When CuVS3(100) surface (C2221) is calculated with DFT (r2SCAN), the surface formation energy is 0.05 J/m^2. When N vacancy in InAlN2 (Pna21) is calculated with the study of a defect in DD-RSH-CAM (with r2SCAN+rVV10's lattice and size correction), the energy distance from the anion vacancy's deepest charge transition level to the closer band edge with the DD-RSH-CAM hybrid functional is 0.90 eV. We ran r2SCAN+rVV10 on V2Mo2O11 (P-1) and found that its volume per atom is 13.2 Å3/atom. We ran r2SCAN+rVV10 on PdGaOsAsTe2 (P21/c) and found that its ρ is 9.48 g/cm^3 and its crystal binding energy relative to isolated atoms is 4.31 eV/atom. We ran DFT (r2SCAN) on LiFe2Ir4Ga (Pmm2) and found that its largest atom-resolved magnetic moment is 3.16 μ_B, its volume magnetization μ_0M is 0.00 T, its absolute value of the spin polarization at E_F is 0.00 % and its magnetic energy difference ΔE = E_other − E_FM (lowest-energy other order) is -71 meV per magnetic atom. We ran r2SCAN+rVV10 on silver iodide(105) surface (I4/mmm) (remark: perhaps lowered by a distortion) and found that its surface formation energy is 0.29 J/m^2. We ran hybrid DFT (HSE06) on RhAsSe (Pna21) and found that its calculated minimum direct energy gap is 1.59 eV and its calculated band gap with SOC is 1.34 eV. When CrAl2C2 (C2) is calculated with DFT (r2SCAN), the elastic shear modulus is 92 GPa and the tensile modulus is 231 GPa. We ran r2SCAN+rVV10 on Ba2C3 (C2/m) and found that its magnetization M is 0.00 Bohr magnetons per atom. We ran DFT (r2SCAN) on a neutral K monovacancy in KLi2P (Pmmn) and found that its change in net spin moment caused by a single vacancy is 0.00 μ_B. We ran DFT (r2SCAN) on Sc2SnO2 (I4/mmm) and found that its ρ is 4.68 g/cm^3, its E_hull (compound itself excluded from the hull) is 82 meV atom⁻¹, its crystal binding energy relative to isolated atoms is 6.08 eV/atom and its DOS(E_F) is 0.17 per eV per atom. We ran r2SCAN+U+rVV10 on Ca5Ni4V6O24 (I4122) and found that its volume per atom is 11.9 Å3/atom. We ran DFT (r2SCAN) on Ba2Pd5Ge4 (Cmce) and found that its volume per atom is 21.1 Å3/atom. As measured, Ba2Pd5Ge4 (Cmce) has a volume of 20.69 Å³/atom (173 K, diffraction). We ran r2SCAN+rVV10 on α-cesium molybdate and found that its ρ is 4.53 g/cm^3, its E_hull (compound itself excluded from the hull) is -152 meV atom⁻¹ and its crystal binding energy relative to isolated atoms is 5.03 eV/atom. In experiments on Cs2MoO4 (Pnma), the density is 4.36 g/cm³ (orthorhombic, ceramic, 298 K, theoretical density from X-ray lattice parameters, powder XRD). We ran DFT (r2SCAN) on the (231) surface of Mg2RhB6 (Pbam) and found that its surface formation energy is 2.01 J/m^2. When PtHf4N3 (P63/mmc) (spin-restricted) is calculated with DFT (r2SCAN), the enthalpy of formation is -1.61 eV/atom.